According to r2SCAN, N5 Ti3 V2 (R-3m, rhombohedral) (+2% uniaxial strain along [0001]) has a unit cell dimension a of 2.950 Å, a c lattice constant of 36.85 Å, a D_calc of 5.662 g/cm3, a ⟨d_NN⟩ of 2.095 Å, a minimum first-shell distance around N of 2.086 Å and a longest N bond length in the first coordination shell of 2.122 Å. At the PBEsol level, iridium oxide (IrO2) (P42/mnm, tetragonal) (+1.5% biaxial strain in the (001) plane) shows a unit cell dimension a of 4.552 Å, a c lattice constant of 3.133 Å, a D_calc of 11.47 g/cm3, a ⟨d_NN⟩ of 1.977 Å, a minimum first-shell distance around Ir of 1.977 Å and a longest Ir bond length in the first coordination shell of 1.999 Å. Experimentally, unstrained IrO2 (rutile, P42/mnm) has a = 4.49, c = 3.14 Å. Experimentally, unstrained IrO2 (tetragonal, P42/mnm) has a density of 11.7 g/cm³ (298 K). According to LDA, Al5 N6 Sc1 (R3, rhombohedral) (+1% biaxial strain in the (11-20) plane) has a unit cell dimension a of 5.533 Å, a c lattice constant of 14.93 Å, a D_calc of 3.351 g/cm3, a ⟨d_NN⟩ of 1.899 Å, a minimum first-shell distance around N of 1.862 Å and a longest N bond length in the first coordination shell of 2.070 Å. At the PBEsol level, Fe1 Ge1 Sc1 (P-62m, hexagonal) shows a unit cell dimension a of 6.378 Å, a c lattice constant of 3.898 Å, a D_calc of 6.290 g/cm3 and a ⟨d_NN⟩ of 2.542 Å. In experiments on it, a = 6.547 Å. At the PBE level, Cr1 Cu1 Fe1 Ga1 (P4mm, tetragonal) shows a unit cell dimension a of 2.922 Å, a c lattice constant of 6.149 Å, a D_calc of 7.624 g/cm3, a ⟨d_NN⟩ of 2.533 Å, a minimum first-shell distance around Ga of 2.513 Å and a longest Ga bond length in the first coordination shell of 2.922 Å. According to PBE+D3(BJ), demicheleite-(I) (bismuth sulfoiodide) (+3% uniaxial strain along [010]) has a unit cell dimension a of 8.415 Å, a cell parameter along the b axis of 4.283 Å, a c lattice constant of 9.972 Å, a D_calc of 6.801 g/cm3, a ⟨d_NN⟩ of 2.817 Å and a minimum first-shell distance around I of 3.223 Å. As measured, BiSI (Pnma) has a = 8.516, b = 4.176, c = 10.264 Å (powder, 300 K, synchrotron XRD, on the paper's own axes). As measured, unstrained BiSI (paraelectric phase I, Pnma) has a density of 6.75 g/cm³ (X-ray density). According to PBE, B4 zinc oxide (-2% uniaxial strain along [11-20]) has a unit cell dimension a of 3.293 Å, a c lattice constant of 5.333 Å, a D_calc of 5.479 g/cm3, a ⟨d_NN⟩ of 1.999 Å, a minimum first-shell distance around Zn of 1.999 Å and a longest Zn bond length in the first coordination shell of 2.007 Å. Measurements on unstrained ZnO (P63mc) find a density of 5.606 g/cm³ (bulk). Measurements on unstrained ZnO (wurtzite, P63mc) find a = 3.249, c = 5.207 Å (298 K, natural zincite). According to PBE, B4 Ni13 Tb4 (Cmmm, orthorhombic) has a unit cell dimension a of 11.96 Å, a cell parameter along the b axis of 12.14 Å and a c lattice constant of 3.890 Å.